Computed values

Ba3Mg2Cu2Bi4 (P-3m1); DFT (PBEsol); bulk modulus 40 GPa
MnAuCu (I4mm); PET-OMat-S (machine-learned potential); bulk modulus 121 GPa
C7H4F2Se (P21/m); rVV10; bulk modulus 10 GPa
ordered Ga0.5In0.5P0.625As0.375 (Pmm2); PET-OMat-S (machine-learned potential); bulk modulus 60 GPa
Tm3PbB (Pm-3m); PET-OMat-S (machine-learned potential); bulk modulus 66 GPa
ZnSnCl6 (P312); r2SCAN meta-GGA; bulk modulus 43 GPa
Y3FeMg5 (P-62m); SevenNet-l3i5 (machine-learned potential) (remark: not the ground state; doubtful: it relaxed to a cell whose proportions differ from the given one's by over 8%); bulk modulus 46 GPa
Cu2CdSnSeTe3 (Ama2); MACE-MPA-0 (machine-learned potential); bulk modulus 42 GPa
InGa4AlAs6 (Pmm2); PET-MAD-S 1.6 (machine-learned potential); bulk modulus 63 GPa
Be6CdHgTe8 (F-43m); DFT (PBEsol); bulk modulus 55 GPa
Co2PdPtFe8 (C2/m); MACE-MPA-0 (machine-learned potential); bulk modulus 196 GPa
Ag2ZnSiSSe3 (Cm); GAM; bulk modulus 42 GPa
FeBr4 (I-42m); rVV10; bulk modulus 15 GPa
Ca7Sb3O2 (I4/mmm); MACE-MPA-0 (machine-learned potential); bulk modulus 39 GPa
TaP (P-6m2); PET-OMat-S (machine-learned potential); bulk modulus 197 GPa [expt.: TaP (I41md): bulk modulus 225 GPa (synchrotron XRD in a diamond anvil cell)]
YCoAl4 (Cmcm); PET-OMat-S (machine-learned potential); bulk modulus 90 GPa
MnCo2 (Fd-3m), in the unit cell of TiCo2; r2SCAN meta-GGA; bulk modulus 187 GPa
Sc4Co3 (R-3m); HSE06 hybrid DFT; bulk modulus 102 GPa
CuAlS2 (P42/m); PET-MAD-S 1.6 (machine-learned potential); bulk modulus 14 GPa [expt.: CuAlS2 (I-42d): bulk modulus 99 GPa (300 K, X-ray diffraction under pressure)]
Co3Pd5 (P4/mmm); EAM (force field); bulk modulus 197 GPa
ordered Li2Si0.5Ge0.5S3 (P1); PET-OMat-S (machine-learned potential); bulk modulus 34 GPa
La2Lu2Ge2O (I4/mmm); DFT (PBEsol); bulk modulus 83 GPa
Co4ZnGa3 (P4/mmm); HSE06 hybrid DFT; bulk modulus 194 GPa
ordered Be2MgSe0.5Te2.5 (Cm); PET-OMAD-S (machine-learned potential); bulk modulus 50 GPa